| Compound | Space group | Case | Functional | Remark | Result | lab value |
|---|---|---|---|---|---|---|
| Mo1 Se8 Ta3 | P1, #1 | neutral selenium vacancy (VSe) (site 4 of 8), 24-atom simulation cell, with respect to the elemental phases | PBE+D3(BJ) | - | energy of formation 2.7 eV | - |
| B1 N1 | P-6m2, #187 | - | r2SCAN | - | calculated band gap Eg 4.9 eV | optical gap = 6.04 eV (deep-UV cryogenic micro-photoluminescence of the exciton) |
| CsCl-type CoSi | - | (110)-oriented surface, 7.8 Å thin film | PBE | doubtful: it includes the strain energy of another functional's geometry | surface energy γ 0.9 J/m² | - |
| Bi1 Ge2 Sb3 Te8 | Pm, #6 | - | LDA | doubtful: it includes the strain energy of another functional's geometry | E_f 0.0 eV per atom | - |
| As4 Bi3 Ga4 In4 Sb1 | R3m, #160 | - | PET-OMat-S (machine-learned potential) | - | second-order elastic constant C44 20.27 GPa; highest zone-center phonon frequency of the computed cell 224.4 cm-1; enthalpy of mixing ΔH_mix from the R3m end members InGaAsBi and InGaAsSb 1.066 meV/atom; Hill-averaged Poisson ratio 0.261; longitudinal wave velocity of the polycrystalline aggregate 3.489 km/s; shear sound speed (polycrystalline) 1.984 km/s | - |
| Mg1 O2 Zn1 | P3m1, #156 | neutral zinc vacancy (VZn), -1% biaxial strain in the (0001) plane, 36-atom supercell | WC | - | net magnetic moment of the simulation cell (spin only) 2 μ_B; maximum site-projected spin moment 0.328 μ_B | - |
| S1 Se1 W1 | C2/m, #12 | freestanding sheet, 1 monolayer | r²SCAN+D3(BJ) | - | mean nearest-neighbor separation 2.443 Å; out-of-plane distance between the outermost atoms 3.430 Å; cell length a 3.234 Å; cell length b 5.590 Å | - |
| As2 Ga1 In1 | C2, #5 | (100)-oriented surface, 21.1 Å thin film | PBE | - | electron affinity (EA) 4.5 eV | - |
| YTaC2 | R-3m | (10-10) surface, 4.7 Å film | r2SCAN | - | surface energy γ 3.5 J/m² | - |
| Br1 Cl3 Cs4 | Im-3m, #229 | - | PBEsol | - | ε∞ (isotropic average) 3.028; orientationally averaged refractive index in the long-wavelength limit 1.740; linear birefringence (e-ray index minus o-ray index) 0.000 | - |
| Fe1 Mn1 Ni2 | I-4m2, #119 | - | PET-OMat-S (machine-learned potential) | - | bulk modulus K 52 GPa | - |
| In | R-3m, #166 | neutral hydrogen interstitial defect (H_i), supercell size: 27 atoms | r2SCAN | - | DOS within ~0.4 eV of EF 0.429 states/eV per atom | - |
| TiAl | Pmmm | Cd substituting for Al (next to 7 Al and 5 Ti), 1 in 12 | PBEsol | - | cell length a 3.038 Å; cell length b 3.798 Å; unit-cell parameter c 8.564 Å; average nearest-neighbor distance at the 12-coordinate dopant site 2.902 Å; change in cell volume per atom 1.151 % | - |
| CaSn3Se3S | Pm-3m | - | MACE-MPA-0+D3(BJ) (machine-learned potential) | doubtful: the cell and its end members may not have kept one structure | enthalpy of mixing ΔH_mix from the Pm-3m end members CaSn3Se4 and CaSn3S4 7.434 meV/atom | - |
| As2 Co1 Ni1 Sr1 | I-4m2, #119 | (100)-oriented surface, 4.0 Å thin film | PBE | - | magnetization M 0.2 μB per atom | - |
| Co1 Fe1 | Pm-3m, #221 | (110)-oriented surface, 11.6 Å thin film | PET-OMat-S (machine-learned potential) | - | surface energy γ 2.3 J/m² | - |